{"compound": "BPS4", "space_group": "I222", "method": "HSE06@PBE", "calculated band gap [eV]": 3.10, "measured": "BPS4 (alloy, Ibam): band gap 3.3 eV (UV-vis-NIR spectroscopy)"}
{"compound": "PbSn2C3", "space_group": "P3m1", "method": "HSE06", "remark": "doubtful: the pseudopotential, basis or grid may have caused an error", "calculated band gap [eV]": 1.71}
{"compound": "Pt6GaSb", "space_group": "P4/mmm", "method": "PW91", "calculated band gap [eV]": 0.00}
{"compound": "ordered Ga0.5Al0.5Bi", "space_group": "P-4m2", "system": "uniaxial strain ε = -1% along [001]", "method": "PBE", "calculated band gap [eV]": 0.00}
{"compound": "In2AsSb", "space_group": "P-4m2", "system": "on the lattice of In2PSb", "method": "LDA", "calculated band gap [eV]": 0.00, "measured": "InAs0.50Sb0.50 (alloy, zinc blende, F-43m): band gap 0.11 eV (film, 5 K, magneto-infrared transmission)"}
{"compound": "Ga3AlP3Sb", "space_group": "P3m1", "method": "WC", "calculated band gap [eV]": 0.00}
{"compound": "Ag2MnN2", "space_group": "P-3m1", "method": "HSE06", "calculated band gap [eV]": 0.00}
{"compound": "LiPtCdGa", "space_group": "F-43m", "method": "WC", "calculated band gap [eV]": 0.00}
{"compound": "CsCl", "space_group": "Pm-3m", "system": "biaxially strained by -1.5% in the (110) plane", "method": "PBE", "calculated band gap [eV]": 5.08, "measured": "unstrained CsCl (Pm-3m): band gap 8.3 eV"}
{"compound": "LiAgCl2", "space_group": "P4/mmm", "method": "LDA", "calculated band gap [eV]": 1.06}
{"compound": "HgSnSeTe", "space_group": "P4/mmm", "method": "r2SCAN", "calculated band gap [eV]": 0.00}
{"compound": "SnSi5C6", "space_group": "P3m1", "system": "P = 6 GPa", "method": "PBEsol", "calculated band gap [eV]": 0.54}
{"compound": "MoSiC2", "space_group": "P3m1", "system": "biaxially strained by +1.5% in the (11-20) plane", "method": "LDA", "calculated band gap [eV]": 0.00}
{"compound": "Fe4CoPt3", "space_group": "I4/mmm", "system": "biaxially strained by +1.2% in the (001) plane", "method": "r2SCAN", "calculated band gap [eV]": 0.00}
{"compound": "Mn3Ru3In2C2", "space_group": "P-4m2", "method": "RPBE", "calculated band gap [eV]": 0.00}
{"compound": "GeSSe", "space_group": "P3m1", "method": "rSCAN", "calculated band gap [eV]": 0.17}